DFT results

| Formula | Symmetry | Case | Theory | Remark | Volume [A^3/atom] | experiment |
|---|---|---|---|---|---|---|
| trigonal S | P3221, No. 154 | under 4.5 GPa pressure | PET-OMat-S (machine-learned potential) | doubtful: it relaxed to a cell whose proportions differ from the given one's by over 8% | 20.6 | S (Fddd) at ambient pressure: volume 25.76 Å³/atom (298 K, diffraction) |